DFT results

[GGA-PBEsol] α-lithium metaaluminate [R-3m]: average volume per atom = 8.0 Å³ per atom; vs experimental value: LiAlO2 (P41212): volume = 10.52 Å³/atom (diffraction)
[r²SCAN] BaSn [Cmcm]: average volume per atom = 40.0 Å³ per atom; vs experimental value: volume = 38.53 Å³/atom (diffraction)
[GGA-PBE] tetragonal N1 W1 Zr1 [P4/nmm]: average volume per atom = 14.6 Å³ per atom
[GGA-PBEsol] omega-titanium, at 4 gigapascals: average volume per atom = 16.0 Å³ per atom; vs experimental value: Ti (P63/mmc) at ambient pressure: volume = 17.66 Å³/atom (diffraction)
[GGA-PBEsol] beta-potassium bismuth disulfide: average volume per atom = 26.6 Å³ per atom; vs experimental value: volume = 27.18 Å³/atom (293 K, diffraction)
[r²SCAN] hexagonal Al1 N1 Ti2 [P63/mmc], ε_biax = -3% in the (0001) plane: average volume per atom = 12.5 Å³ per atom
[GGA-PBE] rock-salt ScSe [Fm-3m], +1.5% uniaxial strain along [110]: average volume per atom = 20.7 Å³ per atom; vs experimental value: unstrained ScSe (Fm-3m): volume = 20.09 Å³/atom (diffraction)
[PET-OMat-S (machine-learned potential)] LiBSiO4 [I-4], at 10 GPa: average volume per atom = 8.9 Å³ per atom; vs experimental value: LiBSiO4 (I-4) at ambient pressure: volume = 9.29 Å³/atom (diffraction)